HfZrTi₂O₈ (P2), m/n superlattice, m = 1, n = 1
functional: GGA-PBEsol
volume: 11.2 Å³ per atom

HfVCN (P4/mmm)
functional: PET-OMat-S (machine-learned potential)
volume: 10.8 Å³ per atom

Ti₂WMoSi₄ (Pmm2)
functional: GGA-PBEsol
volume: 14.3 Å³ per atom

Cd4SSeTe2 (Pm)
functional: MACE-MPA-0 (machine-learned potential)
energy of formation: -0.55 eV per atom

HgAlGaS₄ (I4̄), m/n superlattice, m = 1, n = 1
functional: GGA-PBE
mean electron mass: 0.22 electron masses

Cs₂TlInCl₆ (R3m), m/n superlattice, m = 2, n = 2
functional: GGA-PBE
calculated band gap: 0.58 eV

BaSrPt2As2 (P-3m1)
functional: SCAN
calculated band gap: 0.00 eV

MnP-type PdSi (Pnma)
functional: GGA-PBEsol
density: 7.681 g/cm³
mean distance to the nearest neighbour: 2.434 Å
lattice constant a: 5.587 Å
lattice constant b: 3.419 Å
lattice constant c: 6.088 Å
mean distance from Pd to its 10 nearest neighbours: 2.653 Å
expt.: density 7.69 g/cm³, a = 5.65, b = 3.4, c = 6.15 Å (powder, X-ray diffraction, on the paper's own axes)